Simulation summary

When hexagonal La2O3 (-1% (0001) biaxial strain) is calculated with DFT-PBEsol, the strain normal to the (0001) plane is 1.289 %.
We ran TPSS on Nb2YLaO8 (P2) and found that its calculated band gap is 3.59 eV.
When Cd3Pb3S2Se4 (P4mm) (-1.6% (110) biaxial strain) is calculated with DFT-r2SCAN, the energy relative to the unstrained cell is 6.304 meV/atom and the mean in-plane stress, positive in tension is -2.426 GPa.
When Ge8Se3Te5 (Cm) (-1.5% (001) biaxial strain) is calculated with HSE06@PBE, the calculated smallest direct gap is 0.721 eV.
When Ti3ZrSe8 (P-4m2) is calculated with SevenNet-l3i5 (machine-learned potential), the volume is 23.8 Å³/atom.
When Al2CuRu (P4/mmm) is calculated with DFT-PBE, the density of states at the Fermi level is 0.306 states/eV per atom and the mean Fermi velocity is 6.534 10⁵ m/s.
We ran DFT (LDA) on GaB2N2P (P3m1) (5 GPa) and found that its lattice constant a is 2.958 Å, its lattice constant c is 7.346 Å, its density is 4.485 g/cm³, its mean distance to the nearest neighbour is 1.632 Å, its shortest distance from P to its first shell of neighbours is 1.865 Å and its longest distance from P to its first shell of neighbours is 1.865 Å.
When Ge4S2SeTe (Pm) (+2% (001) biaxial strain) is calculated with GW (G0W0@PBEsol), the calculated band gap is 1.05 eV.
We ran DFT-HSE06 on SnAuGd (F-43m) (lattice fixed to that of ScAuSn) (remark: doubtful: the gap is so narrow that the bands may be crossed or inverted) and found that its calculated band gap is 0.09 eV.
When cubic ZrBaO3 (6 GPa) is calculated with DFT-PBEsol, the lattice constant a is 4.143 Å, the density is 6.457 g/cm³, the mean distance to the nearest neighbour is 2.243 Å and the mean distance from the Ba site to its 12 nearest neighbours is 2.930 Å. As measured, ZrBaO3 (Pm-3m) at ambient pressure has a density of 6.26 g/cm³ (pycnometry). As measured, ZrBaO3 (cubic perovskite, Pm-3m) at ambient pressure has a = 4.19 Å (295 K, powder XRD).
We ran DFT-PBE on WNbSi4 (C2/m) and found that its volume is 14.2 Å³/atom.
When hcp Mg (P6_3/mmc) (1.5 GPa) is calculated with PW91 (remark: doubtful), the density of states within about 0.2 eV of the Fermi level is 0.368 states/eV per atom.
When B20 OsSi is calculated with DFT-r2SCAN, the shear modulus (Hill average) is 84.97 GPa, the Young's modulus (Hill average) is 226.4 GPa, the elastic constant C11 is 264.8 GPa, the elastic constant C12 is 205.0 GPa and the elastic constant C44 is 165.2 GPa.
When HfGe4SiN8 (C2/m) is calculated with DFT-PBEsol, the volume is 10.4 Å³/atom.
We ran GFN1-xTB (tight binding) on Mo2WNbS8 (Pmm2) (-3% strain along [100], no Poisson relaxation) and found that its density of states within about 0.4 eV of the Fermi level is 0.282 states/eV per atom, its energy relative to the unstrained cell is 7.423 meV/atom and its uniaxial stress, positive in tension is -5.047 GPa.
When Zn2SnSiO6 (R3) (+0.8% biaxial strain in the (0001) plane) is calculated with DFT-PBEsol, the volume is 10.3 Å³/atom.
We ran DFT-PBE on Ni4SmB4 (P4_2/n) and found that its volume is 10.7 Å³/atom.
When Zn5MgO6 (Cm) is calculated with SevenNet-l3i5 (machine-learned potential), the bulk modulus is 128 GPa.
We ran PET-MAD-S 1.6 (machine-learned potential) on SnGeO4 (Cmmm) and found that its volume is 10.7 Å³/atom.
When SrPbNb2O6 (I-42m) is calculated with RPBE, the density of states within about 0.2 eV of the Fermi level is 0.339 states/eV per atom.
When AlCo4SiO8 (F-43m) (uniaxial strain ε = -1.2% along [111]) is calculated with DFT-PBE, the density of states within about 0.4 eV of the Fermi level is 0.588 states/eV per atom, the spin polarisation near the Fermi level is -87.79 %, the largest spin moment on one atom is 2.613 μB, the energy relative to the unstrained cell is 0.818 meV/atom and the uniaxial stress, positive in tension is -2.377 GPa.
When hexagonal InN (+2% (0001) biaxial strain) is calculated with DFT-PBE, the energy relative to the unstrained cell is 8.653 meV/atom and the mean in-plane stress, positive in tension is 4.441 GPa.
When a sheet of Bi2S3 is calculated with DFT (LDA), the ionization potential is 5.96 eV.
When Nb4AsP3 (Pmm2) (-1% biaxial strain in the (001) plane) is calculated with DFT (LDA), the calculated band gap is 0.00 eV.
When Zn4CdS5 (R3m) (-1.2% (0001) biaxial strain) is calculated with Stillinger-Weber (force field), the energy relative to the unstrained cell is 2.171 meV/atom and the mean in-plane stress, positive in tension is -1.348 GPa.
We ran revPBE+D3(BJ) on BaB6 (Pm-3m) and found that its lowest optical phonon at the zone centre (negative if imaginary) is 200.3 cm⁻¹.
We ran SevenNet-l3i5 (machine-learned potential) on GeZnSi2O6 (R3) (remark: doubtful: it relaxed to a cell whose proportions differ from the given one's by over 8%) and found that its elastic constant C44 is 1.10 GPa and its Poisson's ratio (Hill average) is 0.267.
When B2 AlNi (Pm-3m) (+4.5% biaxial strain in the (111) plane) is calculated with DFT-r2SCAN, the volume is 12.6 Å³/atom. In experiments on unstrained AlNi (Pm-3m), the volume is 11.96 Å³/atom (diffraction).
We ran DFT-PBE on ZrHfO4 (C2/m) and found that its calculated band gap is 3.46 eV.
When PdTe2 (Pa-3) is calculated with rev-vdW-DF2, the volume is 24.5 Å³/atom. Experiment gives PdTe2 (P-3m1) a volume of 23.90 Å³/atom (113 K, diffraction).
When Zn5STe4 (R3m) is calculated with PET-OMat-S (machine-learned potential), the volume is 27.6 Å³/atom.
When CoCdTe2 (Cm) (lattice fixed to that of CdMnTe2) is calculated with DFT-PBEsol, the mean distance to the nearest neighbour is 2.650 Å and the mean distance from the Co site to its 4 nearest neighbours is 2.646 Å.